Computed values

rhombohedral gallium(II) sulfide (R-3m), at p = 2 GPa by mBEEF => calculated direct gap Eg,dir 2.277 eV; vs experiment: GaS (3-layer polytype, R-3m): band gap = 2.55 eV (film, room-temperature photoluminescence)